Within r2SCAN, monoclinic Ag3Pd6Te in C2/m (temperature: 300) is found to have a share of the heat-carrying phonons' scattering that is by four-phonon collisions at 300 K by the Boltzmann equation in r2SCAN of 16.1 % and a free path beyond which half of the heat is carried at 300 K by the Boltzmann equation in r2SCAN of 2.2 nm.
ZnIn2SnP4 in I-4 was studied in r2SCAN, where its static permittivity equals 13.
orthorhombic GaY3S6 in Cmc2_1 was studied in AMSET without the carriers' screening of phonons (r2SCAN's bands fitted to HSE06's, with spin-orbit coupling), where its mobility of electrons at 900 K by AMSET equals 4 cm²/(V s), its peak power factor with electrons at 900 K by AMSET equals 7.0 μW/(cm K²), its Seebeck coefficient with 10¹⁹ electrons per cm³ at 900 K by AMSET equals -504 μV/K, its peak figure of merit with electrons at 900 K for an assumed lattice equals 0.52, its mobility of electrons at 900 K by AMSET along the second-best axis equals 3 cm²/(V s) and its rate at which polar phonons scatter electrons in the pure crystal at 900 K equals 456.7 per ps.
monoclinic SnHg3Ba2 in Cm was studied in r2SCAN+rVV10, where its bulk modulus equals 38 GPa.
Mn3Co2RuAs3 in Amm2 was studied in r2SCAN, where its net moment equals 1.4 μB per atom.
Within r2SCAN, rhombohedral Sc8CN3 in R-3m is found to have an energy of formation of -1.2 eV per atom.
monoclinic IrMgCa2O6 in P2_1/c was studied in r2SCAN, where its largest atomic moment equals 1.14 μB, its magnetisation equals 0.00 T and its lead of parallel spins over the best other order equals -53 meV per magnetic atom.
Within r2SCAN+U, calcium-ferrite-type SnFeNaO4 is found to have a largest atomic moment of 4.00 μB, a magnetisation of 0.00 T and a lead of parallel spins over the best other order of -4 meV per magnetic atom.
Within Meep, on r2SCAN, orthorhombic SnSm4S2 in Cmcm is found to have a wire-grid extinction ratio at 365 nm of 19.3 dB and a wire-grid transmittance at 365 nm of 64 %.
trigonal YLi3As2 in P-3m1 was studied in r2SCAN, where its bulk modulus equals 58 GPa.
Within Boltzmann equation in r2SCAN+rVV10, orthorhombic MgLi2F4 in Pbam is found to have a share of the lattice thermal conductivity that is tunnelling between modes at 300 K by the Boltzmann equation in r2SCAN of 32.33 %, a ratio of the best direction's lattice thermal conductivity to the worst's at 300 K by the Boltzmann equation in r2SCAN of 1.86, a lattice thermal conductivity in its worst direction at 300 K by the Boltzmann equation in r2SCAN of 2.16 W/(m K), a mean width of the phonons, as a share of their frequency, at 300 K by the Boltzmann equation in r2SCAN of 7.18 % and a mean lattice thermal conductivity in r2SCAN with dispersion forces at 300 K of 3.01 W/(m K).
Within Boltzmann equation in r2SCAN+U, with Ba's mass set to 55, 9R-MnBaO3 (temperature: 300, mass of: Ba, mass: 55.0) (remark: without scattering by spins) is found to have a mean lattice thermal conductivity at 300 K by the Boltzmann equation in r2SCAN+U, with one element's mass changed of 7.84 W/(m K), a lattice thermal conductivity in its best direction at 300 K by the Boltzmann equation in r2SCAN+U, with one element's mass changed of 8.58 W/(m K), a lattice thermal conductivity in its worst direction at 300 K by the Boltzmann equation in r2SCAN+U, with one element's mass changed of 7.47 W/(m K), a ratio of the best direction's lattice thermal conductivity to the worst's at 300 K by the Boltzmann equation in r2SCAN+U, with one element's mass changed of 1.15, a mean lattice thermal conductivity with one isotope of each element at 300 K by the Boltzmann equation in r2SCAN+U, with one element's mass changed of 7.86 W/(m K) and a lattice thermal conductivity along a at 300 K by the Boltzmann equation in r2SCAN+U, with one element's mass changed of 7.47 W/(m K).
Within r2SCAN+rVV10, tetragonal MgLi2GeTe4 in I-4 is found to have a volume of 31 Å³ per atom.
Within G0W0 from r2SCAN, before the exciton, pyrite-type SnO2 is found to have a computed band gap by G0W0, before the exciton of 2.91 eV.
rhombohedral SnSb2Te4 in R-3m was studied in vdW-DF3-opt2, where its net moment equals 0.0 μB per atom.
Li2ZnSnS4 in Pc was studied in HSE06, where its computed least direct gap equals 3.36 eV. In the lab, it shows a band gap of 2.87 eV (powder, diffuse reflectance).
Na2ZnPtO4 in P2/c (temperature: 300) was studied in HSE06, where its lattice thermal conductivity along c at 300 K by the Boltzmann equation in HSE06 equals 9.27 W/(m K) and its rise in the lattice thermal conductivity in HSE06 at 300 K with one isotope of each element equals 0.6 %.
Within r2SCAN, from the optical spectrum, tetragonal ZrHf4N4 in I4/m is found to have a plasma energy of the free electrons of 4.55 eV.
Within Boltzmann transport with scattering in proportion to the density of states (r2SCAN's bands fitted to HSE06's, with spin-orbit coupling), rhombohedral AlCdSbTe in R3m (temperature: 900, bands: hse06, doping: 20) is found to have a Seebeck coefficient with 10²⁰ electrons per cm³ at 900 K, with scattering in proportion to the density of states of 9 μV/K and a Seebeck coefficient with 10²⁰ holes per cm³ at 900 K, with scattering in proportion to the density of states of 125 μV/K.
tetragonal MoAl2O6 in P4_2/mnm was studied in r2SCAN with independent particles and G0W0's gap, at long wavelengths, where its long-wave birefringence by independent particles equals 0.138 and its long-wave refractive index by independent particles equals 2.27.
rhombohedral In3MgSr4 in R-3m was studied in r2SCAN, where its density equals 4.39 g/cm³, its energy above competing phases equals 29 meV/atom, its cohesive energy equals 2.44 eV/atom and its states at Fermi level equals 0.49 per eV per atom.
tetragonal ordered In0.5Ga0.5N in I-42d was studied in HSE06+D3, where its computed band gap equals 1.6 eV. In experiments on In0.5Ga0.5N (alloy, wurtzite, P63mc), the band gap is 1.75 eV (film, 295 K, optical absorption).
Within HSE06, orthorhombic Nd3NSe3 in Pnma is found to have a volume of 26 Å³ per atom.
tetragonal BiCa2F in P4/nmm was studied in r2SCAN, where its energy of formation equals -2.0 eV per atom.
MgCd4Te5 in I-4m2 was studied in HSE06, where its net moment equals 0.0 μB per atom.
Within r2SCAN, CdGaSbTe in Pmn21 is found to have a volume of 32 Å³ per atom.
Within r2SCAN+U, triclinic V2FeAgO7 in P-1 is found to have a shear modulus of 37 GPa and a Young's modulus of 97 GPa.
Within Boltzmann equation in r2SCAN, Gd5Te7 in C2/m (remark: without scattering by electrons or spins; metallic, and in good metals electrons carry most of the heat; the lattice part leaves out scattering by electrons, so may be too high) is found to have a ratio of the lattice thermal conductivity in r2SCAN at 300 K in the best direction to that in the worst of 1.76, a lattice thermal conductivity in r2SCAN at 300 K in the worst direction of 0.99 W/(m K) and a mean lattice thermal conductivity at 300 K by the Boltzmann equation in r2SCAN of 1.35 W/(m K).
wurtzite GaAs (gap: HSE06, wavelength: 1550, height: 310) was studied in MPB, on r2SCAN with the gap of HSE06, where its least pitch of two waveguides at 1550 nm equals 1081 nm.
cubic AlHfAu2 in Fm-3m was studied in r2SCAN, where its density equals 14.08 g/cm³, its energy above competing phases equals 46 meV/atom, its cohesive energy equals 4.73 eV/atom and its states at Fermi level equals 0.26 per eV per atom.
YSAG (Al3Sc2Y3O12) was studied in r2SCAN, where its net moment equals 0.0 μB per atom.
Fe4CoSiB2 in I4/mcm was studied in r2SCAN, where its density equals 7.12 g/cm³, its energy above competing phases equals 83 meV/atom, its cohesive energy equals 5.27 eV/atom and its states at Fermi level equals 0.72 per eV per atom.